crystal & space group & system & theory & remark & result & observed \\
\hline
monoclinic Ge2 Mg1 O5 & C2/c & Al dopant on a Ge site ($\mathrm{Al_{Ge}}$) (4-fold site), 1/8 substitution & DD-PBE0 & - & calculated maximum gap around the Fermi energy 4.129 eV; calculated gap between the highest occupied and lowest unoccupied levels 1.190 eV; net spin magnetisation per cell 1 μB; maximum spin magnetic moment on a single atom 0.430 μB & - \\
zinc metasilicate ilmenite & - & Cu dopant on a Si site ($\mathrm{Cu_{Si}}$), 1/8 substitution & DD-r2SCANH & doubtful: the run may have ended in a false, metastable or unconverged electronic or spin state & calculated maximum gap around the Fermi energy 3.058 eV; calculated gap between the highest occupied and lowest unoccupied levels 0.000 eV & - \\
alpha-tellurium dioxide & - & Mo dopant on a Te site ($\mathrm{Mo_{Te}}$), with 25% molybdenum & DSH & - & calculated maximum gap around the Fermi energy 2.792 eV; calculated gap between the highest occupied and lowest unoccupied levels 2.792 eV; net spin magnetisation per cell 2 μB & undoped TeO2 (P41212): band gap 3.58 eV (powder, 295 K, diffuse reflectance) \\
zinc-blende HgSe & F-43m & - & r2SCANh & - & calculated maximum gap around the Fermi energy 0.309 eV; calculated gap between the highest occupied and lowest unoccupied levels 0.309 eV & band gap 0.0 eV (zero-gap material) \\